{"formula": "SnGa2ZnO6", "sg": "R3, #146", "xc": "MACE-MPA-0 (machine-learned potential)", "remark": "without LO-TO splitting", "ω_max(Γ) [cm-1]": 625}
{"formula": "Hf3RhNi2Al3", "sg": "P-62m", "xc": "GGA-PBEsol", "remark": "without LO-TO splitting", "ω_max(Γ) [cm-1]": 357}
{"formula": "GeBi2Te4", "sg": "I-4m2, #119", "xc": "PET-OMAD-S (machine-learned potential)", "remark": "without LO-TO splitting", "ω_max(Γ) [cm-1]": 109, "measured": "GeBi2Te4 (R-3m): highest zone-centre phonon 152 cm⁻¹ (single crystal, 300 K, Raman scattering)"}
{"formula": "TlSrO6I", "sg": "P312, #149", "xc": "GGA-PBEsol", "remark": "without LO-TO splitting", "ω_max(Γ) [cm-1]": 674}